Calculated properties

PBE+D3(BJ) run on Ga2CO [P3m1], (11-20) surface plane, thickness t = 6.7 Å (remark: doubtful) finished: N(E) within ~0.2 eV of E_F = 0.082 states/eV per atom
PW91 run on calcium hydride chloride (CaHCl) [P63/mmc] (remark: doubtful: it includes the strain energy of another functional's geometry) finished: E_f = -1.64 eV per atom; vs observed: CaHCl (P4/nmm): formation enthalpy = -504.2 kJ/mol (at 298 K)